DFT results

At the PET-OMat-S (machine-learned potential) level, Sc2TeSe (space group R3m) shows a volume of 23 Å³ per atom.

According to r2SCAN+D3(BJ), InGaTe3 (space group Cmc21) (+4.5% uniaxial strain along [100], other dimensions held) (remark: without LO-TO splitting) has a highest zone-center phonon frequency of 229 cm⁻¹.

At the r²SCAN level, trigonal NaInSe₂ (space group P3̄m1) shows a volume of 24 Å³ per atom. Experiment gives NaInSe2 (R-3m) a volume of 23.79 Å³/atom (diffraction).

According to PET-OMat-S (machine-learned potential), cubic ScCu₅ (space group F4̄3m) (remark: without LO-TO splitting) has a highest zone-center phonon frequency of 342 cm⁻¹.